crystal	space group	system	theory	result	experiment
defect chalcopyrite CdIn<sub>2</sub>Te<sub>4</sub>	I-4, no. 82	at p = 1 GPa	DFT-HSE06	theoretical E<sub>g</sub>^dir 1.669 eV	CdIn2Te4 (I-4) at ambient pressure: smallest direct gap = 1.25 eV
Fe2CoPd	Cmmm	-	PET-OMat-S (machine-learned potential)	wavenumber of the lowest-lying optical phonon at the Brillouin zone centre (negative if imaginary) 86.81 cm-1	-
Fe<sub>2</sub>Ni<sub>2</sub>Al	R-3m, no. 166	-	PET-OMat-S (machine-learned potential)	wavenumber of the lowest-lying optical phonon at the Brillouin zone centre (negative if imaginary) 173.2 cm-1	-
CaPdRuSi<sub>2</sub>	I-4m2, no. 119	-	HISS	wavenumber of the lowest-lying optical phonon at the Brillouin zone centre (negative if imaginary) 170.1 cm-1	-
SrO<sub>4</sub>Cl<sub>2</sub>	Ccce, no. 68	-	HSE06+D3	length of lattice vector a 5.954 Å; b-axis lattice constant 13.07 Å; cell length c 5.920 Å; volumetric mass density 3.207 g/cm^3; avg. NN distance r<sub>NN</sub> 1.702 Å	a = 5.98, b = 12.752, c = 5.979 Å (293 K, diffraction, on the paper's own axes); SrO4Cl2 (phase not stated): density = 3.23 g/cm³ (298 K)
Ag<sub>4</sub>Se<sub>3</sub>	I4<sub>1</sub>/amd, no. 141	-	MACE-MPA-0 (machine-learned potential)	E<sub>f</sub> -0.01 eV atom⁻¹	-
PtCuZn	I4mm, no. 107	-	PET-OMat-S (machine-learned potential)	E<sub>f</sub> -0.30 eV atom⁻¹	-
FrInO<sub>2</sub>	I-42d, no. 122	+2% strain along [100], no Poisson relaxation	r²SCAN+D3(BJ)-ATM	direction-averaged optical dielectric constant 3.717; mean long-wavelength refractive index 1.928	-
ZrReSn<sub>2</sub>S<sub>8</sub>	C2/m, no. 12	-	DFT-PBEsol	atomic volume 22.4 Å³ per atom	-
ordered Zr<sub>0.25</sub>Hf<sub>0.75</sub>C	Cmmm, no. 65	fixed ZrTa<sub>3</sub>C<sub>4</sub> cell	LAK	theoretical band gap 0.00 eV	-
Cu<sub>2</sub>HgSiSe<sub>4</sub>	I-42m, no. 121	-	DFT-PBEsol	E<sub>f</sub> -0.28 eV atom⁻¹	-
Fr2CdTe2	Ibam	-	r²SCAN+SOC	E<sub>f</sub> -1.05 eV atom⁻¹	-